Crystal & Symmetry & Case & observed & Method & Remark & Result \\
\hline
orthorhombic V1 W3 & #65 & biaxial ε∥ = +2.4%, (010) plane & - & AM05 & - & atomic volume 15.5 Å3/atom \\
rhombohedral Al1 Ga1 In2 O6 & #146 & - & - & DFT (PBE) & - & effective mass of electrons 0.22 mₑ \\
monoclinic Pb4 S1 Se1 Te2 & #5 & - & - & AM05 & doubtful: it includes the strain energy of another functional's geometry & ΔE vs. Pmm2 order 6.808 meV atom⁻¹ \\
B2 NiAl & - & same cell size and shape as RuAl & unstrained NiAl (Pm-3m): bulk modulus 158 GPa & SevenNet-0 (machine-learned potential) & - & K0 88 GPa \\
tetragonal Hf2 O9 Sr3 Zr1 & #123 & - & - & DFT (PBEsol) & - & computed smallest direct gap 3.729 eV \\
CsCl-type LiPb & - & -3.6% strain along [110], no Poisson relaxation & - & DFT (PBE) & - & N(E) within ~0.2 eV of EF 0.334 states/eV per atom; average band velocity magnitude at EF 13.94 10⁵ m/s \\
cubic Ag & #229 & - & Ag (Fm-3m): volume 17.06 Å³/atom (diffraction) & DFT-LDA & - & atomic volume 16.2 Å3/atom \\
La10Ge3Si3 & P-62m & - & - & DFT (r2SCAN) & doubtful: it includes the strain energy of another functional's geometry & formation energy from the elements -0.74 eV atom⁻¹ \\